Crystal; Symmetry; Case; Theory; Volume [Å³ per atom]; measured
rock-salt LaSb; Fm-3m; -2% biaxial strain in the (001) plane; DFT-PBEsol; 32; unstrained LaSb (Fm-3m): volume 34.17 Å³/atom (diffraction)
Sn2S2SeTe; P3m1; -1% biaxial strain in the (0001) plane; PBE+D3(BJ); 25; -
KLaZrNbO6; No. 216; at p = 2.5 GPa; vdW-DF-C09; 13; -
IrPt3GeSi3; Pm; -; PET-OMat-S (machine-learned potential); 15; -
Co4GaGe3; No. 26; at p = 1.5 GPa; DFT-PBE; 13; -
Al4PAs3; No. 25; -; MACE-MPA-0+D3(BJ) (machine-learned potential); 22; -
ZrTiSi2; No. 47; at p = 4 GPa; DFT-r2SCAN; 16; -
laitakarite (Bi4Se3); R-3m; +3% biaxial strain in the (11-20) plane; GFN1-xTB (tight binding); 28; unstrained Bi4Se3 (R-3m): volume 30.08 Å³/atom (diffraction)
Ta2CrN3; No. 189; -; LAK; 11; -
NbSiC2; No. 156; -; DFT-PBEsol; 12; -
NiCu2Zn; No. 123; +1.5% uniaxial deformation along [001]; DFT-r2SCAN; 12; unstrained NiCu2Zn (P4/mmm): volume 12.01 Å³/atom (diffraction)
Nb2S5; No. 139; -; MACE-MPA-0 (machine-learned potential); 35; -